Simulation summary

Q: What does r2SCAN+rVV10 give for Cs2PbNiCl6 [No. 225]?
A: The magnetic moment per atom is 0.00 μ_B/atom.

Q: What does r2SCAN+rVV10 give for MnMoCl6 [No. 148]?
A: The magnetic moment per atom is 0.38 μ_B/atom.

Q: What does r²SCAN give for Mg2TiO4 [No. 62]?
A: The bulk modulus K is 115 GPa.
Measurements on Mg2TiO4 (cubic inverse spinel, Fd-3m) find a bulk modulus of 166 GPa (powder, 300 K, high-pressure XRD).

Task: estimate the r²SCAN result for Rb3Mn4F12 [No. 229].
Answer: calculated bandgap 0.00 eV

Q: What does r2SCANh give for AgClF [No. 65]?
A: The mean atomic volume is 20.2 A^3/atom.

Task: estimate the GGA-PBE result for ScMn3FeIr5 [No. 109].
Answer: mean atomic volume 14.1 A^3/atom

Q: What does r2SCAN+rVV10 give for Th3U2Pd2Pt13 [No. 12]?
A: The mean atomic volume is 18.2 A^3/atom.

Task: estimate the r²SCAN result for YCuS2 [No. 19].
Answer: ΔHf -1.55 eV/atom

Task: estimate the r²SCAN result for Mn2ScTaO6 [No. 146].
Answer: magnetic moment per atom 0.00 μ_B/atom

Task: estimate the HSE result for Na2LiAlAs2 [No. 72].
Answer: calculated Eg^dir 2.28 eV

Task: estimate the GGA-PBE result for ramsdellite-type TiO2.
Answer: mean atomic volume 11.7 A^3/atom
Measurements on it find a volume of 11.43 Å³/atom (diffraction).

Q: What does a study of an altermagnet's splitting in HSE06 (with r2SCAN+U's k-mesh correction) give for CoO [No. 194] (remark: from a coarse k-mesh)?
A: The HSE06-calculated average altermagnetic (AM) splitting of opposite-spin bands is 0.068 eV.